First-principles data

At the PBE+D3(BJ) level, Se (space group P3121) shows an elastic constant C13 of 27.01 GPa, an elastic constant C33 of 99.05 GPa, an elastic constant C44 of 37.34 GPa and a Poisson's ratio (Voigt–Reuss–Hill average) of 0.222. Experimentally, Se (P3121) has a C13 of 26.2 GPa (hexagonal, single crystal, 300 K), a C33 of 74.1 GPa, a C44 of 14.9 GPa (hexagonal, single crystal, 300 K) and a Poisson's ratio of 0.27 (from measured elastic constants, ultrasonic).
At the PBEsol level, W2N (space group P-31m) shows a volume of 12.1 Å^3/atom.
At the PBE+D3(BJ) level, 1T-SnSe2 (+0.5% uniaxial strain along [11-20]) shows a calculated direct band gap of 0.756 eV. Experiment gives unstrained SnSe2 (P-3m1) a smallest direct gap of 1.62 eV (optical measurement).
According to HSE06@PBE, LiBH8O7 (space group P-1) has a calculated direct band gap of 6.377 eV.
According to AM05, L10 FeNi has a volume of 10.7 Å^3/atom. Experimentally, it has a volume of 11.49 Å³/atom (diffraction).
According to PET-MAD-S 1.6 (machine-learned potential), W2Mo3N5 (space group P-6m2) has a bulk modulus of 298 GPa.
At the HSE06@PBE level, Al2O3 (space group Pnnm) shows a calculated bandgap energy of 5.14 eV. In the lab, Al2O3 (α, R-3c) shows a band gap of 8.8 eV (300 K).
At the PBE level, GaNbC2 (space group P63mc) (+1.5% biaxial strain in the (11-20) plane) shows a calculated direct band gap of 0.702 eV.
According to GFN1-xTB (tight binding), In2GaAlN4 (space group P3m1) (+1% biaxial strain in the (11-20) plane) has an elastic strain energy of 1.385 meV/atom and a mean biaxial stress (tension positive) of 1.476 GPa.
At the MACE-MPA-0 (machine-learned potential) level, Li2TaNbO6 (space group R-3) (+1% biaxial strain in the (10-10) plane) shows a volume of 11.2 Å^3/atom.
At the SevenNet-0 (machine-learned potential) level, KSrFe4As4 (space group C2/m) shows a Voigt–Reuss–Hill shear modulus of 25.92 GPa, a Young's modulus E in the Hill approximation of 67.26 GPa, a Poisson's ratio (Voigt–Reuss–Hill average) of 0.298, a longitudinal wave speed cL in a polycrystal of 3.994 km s⁻¹, a transverse sound velocity vt of the polycrystalline aggregate of 2.143 km s⁻¹ and a ΘD (elastic) of 266.4 K.
According to PBEsol, Ti3Nb2C2N3 (space group Imm2) (-0.75% biaxial strain in the (001) plane) has a density of electronic states g(E) within roughly 0.2 eV on either side of the Fermi level of 0.386 states/eV per atom, an elastic strain energy of 2.228 meV/atom and a mean biaxial stress (tension positive) of -4.602 GPa.
According to PBE0@PBE, low quartz (SiO2) has a calculated bandgap energy of 8.29 eV. Experimentally, SiO2 (P3221) has a band gap of 9.0 eV (quartz, approximate).
According to SevenNet-l3i5 (machine-learned potential), a 2D sheet of CaCl2 (-1.5% uniaxial strain in its plane, at right angles to a shortest lattice vector) has an elastic strain energy of 0.834 meV/atom and a 2D uniaxial stress σ (positive in tension) of -0.367 N/m.
According to r2SCAN, wurtzite-stannite Cu2ZnSnS4 has a formation energy from the elements of -0.58 eV per atom. In the lab, Cu2ZnSnS4 (I-4) shows a formation enthalpy of -467.6 kJ/mol.
At the LDA level, InLiO (space group P4/mmm) (+1% biaxial strain in the (001) plane) shows a min. optical phonon freq. at Γ (imag. as negative) of 72.85 cm⁻¹.